Calculated properties

Ag8Cd4S16Si3Sn (I-4m2) | r2SCANh | theoretical band gap: 1.81 eV
CdSTe4Zn4 (Imm2) | DD-r2SCANH with spin-orbit coupling | theoretical band gap: 2.09 eV
Sr3CdGa8(SeO3)16 (P1) | HSE06 | theoretical band gap: 5.22 eV
perovskite LaN3W | HSE06 | theoretical band gap: 2.08 eV [lab value: band gap = 1.2 eV (powder)]
Ni3RhSi4 (P21/m) | r2SCAN | theoretical band gap: 0.00 eV
AgGa (Pnma) | r2SCAN | theoretical band gap: 0.00 eV
Ag3SF (R3) | evGW0 | theoretical band gap: 1.75 eV
PbCu2HgTeSe3 (Cm) | HSE06 | theoretical band gap: 0.00 eV
orthorhombic S2Si (Ibam) | HSE06 | theoretical band gap: 3.84 eV
Ag6Mo10O33 (P-1) | HSE06 | theoretical band gap: 3.12 eV
Mg24SeTe31Zn8 (R3m) | HSEsol | theoretical band gap: 2.69 eV
cubic perovskite BaO3Sn | QSGW | theoretical band gap: 4.22 eV [lab value: band gap = 3.1 eV (perovskite)]
Ba5V5O14 (P-3m1) | r2SCAN+U | theoretical band gap: 0.37 eV
RuSSe (P213) | r2SCAN | theoretical band gap: 0.64 eV
Ga16Ge8OS7 (I-4), start: r²SCAN | GW (G0W0@r2SCAN) | theoretical band gap: 1.07 eV
Ca2Ge (Fm-3m) | HSE06 | theoretical band gap: 1.03 eV